{"compound": "ordered GaTe₀.₅Se₀.₅", "system": "two-dimensional crystal", "method": "MACE-MPA-0 (machine-learned potential)", "remark": "without LO-TO splitting", "highest-frequency Γ mode without LO–TO splitting [1/cm]": 261}
{"compound": "CoMnNi₆", "space_group": "Pmm2", "system": "-1% [010] uniaxial strain", "method": "PBEsol", "a-axis length [Å]": 4.016, "cell parameter along the b axis [Å]": 4.886, "lattice constant c [Å]": 4.305, "calculated density [g/cm^3]": 9.161, "mean nearest-neighbour (NN) spacing [Å]": 2.424, "shortest Ni nearest-neighbour distance [Å]": 2.394}
{"compound": "TaMoRe2", "space_group": "P2/m", "method": "PBE", "calculated density [g/cm^3]": 16.98, "mean nearest-neighbour (NN) spacing [Å]": 2.717, "a-axis length [Å]": 2.759, "cell parameter along the b axis [Å]": 4.466, "lattice constant c [Å]": 5.232, "angle between the a and c axes of the conventional cell [deg]": 100.0}
{"compound": "ScAlN2", "space_group": "R-3m", "method": "PET-OMat-S (machine-learned potential)", "formation energy from the elements [eV per atom]": -1.54}
{"compound": "ordered In₁.₅Al₀.₅O₃", "space_group": "R3", "system": "-2.4% [0001] uniaxial strain", "method": "PBE", "E_strain [meV per atom]": 4.174, "applied uniaxial stress (σ > 0 for tension) [GPa]": -4.475}
{"compound": "AgAuCu₂La₄Se₈", "space_group": "P2", "system": "under uniaxial strain of +3% in the [010] direction, other dimensions fixed", "method": "PBEsol", "E_strain [meV per atom]": 3.914, "applied uniaxial stress (σ > 0 for tension) [GPa]": 1.793}
{"compound": "zirconium disulfide", "space_group": "P6₃/mmc", "method": "PBE+D2", "remark": "doubtful: it includes the strain energy of another functional's geometry", "relative energy vs. the Fm-3m polymorph [meV per atom]": -126.5}
{"compound": "PbS₄Sc₂", "space_group": "Pnma", "system": "(001) plane strained biaxially by +2.4%, remaining dimensions unchanged", "method": "PBE0", "calculated minimum direct band gap [eV]": 3.404}
{"compound": "bismuth telluride", "space_group": "R-3m", "system": "biaxial ε∥ = +0.5%, (0001) plane", "method": "PBE+D3", "E_strain [meV per atom]": 0.358, "average of the two in-plane principal stresses (tension taken as positive) [GPa]": 0.327}
{"compound": "Cl₃I₃Rb₂Se", "space_group": "R3m", "system": "2 GPa", "method": "HSE06@PBE", "calculated electronic band gap [eV]": 1.80}
{"compound": "cubic strontium fluoride", "space_group": "Fm-3m", "method": "MS2", "calculated electronic band gap [eV]": 7.25}
{"compound": "cuprite cuprous oxide", "system": "under uniaxial strain of +3% in the [111] direction, other dimensions fixed", "method": "GW (G₀W₀@PBE)", "calculated minimum direct band gap [eV]": 1.141, "expt.": "unstrained Cu2O (cuprite, Pn-3m): band gap = 2.17 eV (single crystal, 1.2 K, optical absorption)"}
{"compound": "HfO₈TaZr₂", "space_group": "P-4m2", "method": "PBEsol", "calculated density [g/cm^3]": 8.573, "mean nearest-neighbour (NN) spacing [Å]": 2.066, "a-axis length [Å]": 3.567, "lattice constant c [Å]": 10.20, "mean distance d_avg of the 4 nearest atoms from the Ta site [Å]": 2.043}
{"compound": "ordered InSb₀.₅As₀.₅", "space_group": "P-4m2", "method": "PET-MAD-S 1.6 (machine-learned potential)", "GH [GPa]": 23.37, "E_VRH [GPa]": 60.55, "C11 [GPa]": 86.90, "C12 [GPa]": 22.84, "C13 [GPa]": 39.09, "C33 [GPa]": 67.93}
{"compound": "Pb2SnS2Se", "space_group": "Cm", "method": "PBE", "formation energy from the elements [eV per atom]": -0.50}
{"compound": "N₄Ti₃Y", "space_group": "Pm-3m", "method": "PBE", "volume [Å³/atom]": 10.9}